First-principles data

compound & symmetry & case & theory & mean atomic volume [Å^3/atom] & measured \\
\hline
Mg2Ga2O3 & P-3m1 & - & r2SCAN & 12 & - \\
Mo$_{4}$O$_{5}$ & #141 & - & r2SCAN & 12 & - \\
AlCu$_{5}$O$_{3}$S & #164 & - & r2SCAN+rVV10 & 13 & - \\
MoBaO$_{3}$ & #166 & - & r2SCAN & 14 & - \\
AlSbO$_{3}$ & #54 & - & r2SCAN+rVV10 & 13 & - \\
CrAuCuO$_{5}$ & #2 & - & r2SCAN+U & 16 & - \\
MgF2 & I-42d & - & r2SCAN & 17 & MgF2 (P42/mnm): volume = 10.73 Å³/atom (diffraction) \\
ScGe$_{3}$As$_{5}$ & #156 & - & r2SCAN+rVV10 & 23 & - \\
Mo$_{26}$Si & #229 & without spin polarization & r2SCAN & 16 & - \\
InTaF8 & P21/c & - & r2SCAN+rVV10 & 16 & - \\
Y$_{5}$AsP$_{3}$ & #63 & - & HSE06 & 24 & - \\
AuScO & P4/nmm & - & r2SCAN & 16 & - \\